Simulation summary

TlBrCl<sub>4</sub> in #15 by DFT-r2SCAN => r2SCAN-calculated gap in the absence of spin-orbit effects 1.90 eV
Bi<sub>3</sub>ZrNbO<sub>9</sub> in #4 by DFT-r2SCAN => r2SCAN-calculated gap in the absence of spin-orbit effects 3.31 eV
Cd<sub>4</sub>OS<sub>3</sub> in #31 by DFT-r2SCAN => r2SCAN-calculated gap in the absence of spin-orbit effects 1.14 eV
NaSrMg<sub>2</sub>F<sub>7</sub> in #74 by DFT-r2SCAN => r2SCAN-calculated gap in the absence of spin-orbit effects 7.41 eV
RbBa<sub>2</sub>ReN<sub>4</sub> in #31 by DFT-r2SCAN => r2SCAN-calculated gap in the absence of spin-orbit effects 2.50 eV
CdCrO<sub>4</sub> in #12 by DFT-r2SCAN => r2SCAN-calculated gap in the absence of spin-orbit effects 2.68 eV
LaY<sub>2</sub>NpO<sub>8</sub> in #10 by DFT-r2SCAN => r2SCAN-calculated gap in the absence of spin-orbit effects 0.28 eV
C<sub>10</sub>H<sub>10</sub>CrO<sub>5</sub>S in #2 by DFT-r2SCAN => r2SCAN-calculated gap in the absence of spin-orbit effects 2.40 eV
Fr<sub>2</sub>B<sub>12</sub>H<sub>12</sub> in #202 by DFT-r2SCAN => r2SCAN-calculated gap in the absence of spin-orbit effects 5.70 eV
Zn<sub>3</sub>BeTe<sub>4</sub> in #121 by DFT-r2SCAN => r2SCAN-calculated gap in the absence of spin-orbit effects 2.32 eV
Rb<sub>2</sub>SrZn<sub>2</sub>O<sub>4</sub> in #12 by DFT-r2SCAN => r2SCAN-calculated gap in the absence of spin-orbit effects 2.30 eV
Cu<sub>2</sub>CrS<sub>4</sub> in #111 by DFT-r2SCAN => r2SCAN-calculated gap in the absence of spin-orbit effects 0.38 eV
C10H12Br4O in P21 by DFT-r2SCAN => r2SCAN-calculated gap in the absence of spin-orbit effects 3.49 eV
GeO<sub>2</sub> in #87 by DFT-r2SCAN => r2SCAN-calculated gap in the absence of spin-orbit effects 3.80 eV; vs experimental value: GeO2 (rutile, P42/mnm): band gap 4.68 eV (10 K, optical absorption)
weinschenkite (YPO<sub>4</sub>·2H<sub>2</sub>O) by DFT-r2SCAN => r2SCAN-calculated gap in the absence of spin-orbit effects 6.62 eV
FrPb<sub>2</sub>F<sub>5</sub> in #139 by DFT-r2SCAN => r2SCAN-calculated gap in the absence of spin-orbit effects 4.08 eV
Ac<sub>2</sub>SiCl<sub>2</sub> in #164 by DFT-r2SCAN => r2SCAN-calculated gap in the absence of spin-orbit effects 0.81 eV
Na<sub>6</sub>CdBr<sub>2</sub>Cl<sub>6</sub> in #225 by DFT-r2SCAN => r2SCAN-calculated gap in the absence of spin-orbit effects 4.86 eV
Ag<sub>2</sub>ZnSiS<sub>4</sub> in #7 by DFT-r2SCAN => r2SCAN-calculated gap in the absence of spin-orbit effects 2.25 eV; vs experimental value: optical gap 3.28 eV (at an unstated temperature, by diffuse reflectance spectroscopy)
Na<sub>2</sub>CdPt<sub>2</sub>O<sub>6</sub> in #12 by DFT-r2SCAN => r2SCAN-calculated gap in the absence of spin-orbit effects 1.88 eV
NaFeGaH6 in P312 by DFT-r2SCAN => r2SCAN-calculated gap in the absence of spin-orbit effects 1.69 eV
Na<sub>2</sub>LiAgSe<sub>2</sub> in #72 by DFT-r2SCAN => r2SCAN-calculated gap in the absence of spin-orbit effects 1.47 eV
Ba2CdTe3 in Pnma by DFT-r2SCAN => r2SCAN-calculated gap in the absence of spin-orbit effects 1.83 eV
C17H15BrO3 in P-1 by DFT-r2SCAN => r2SCAN-calculated gap in the absence of spin-orbit effects 1.86 eV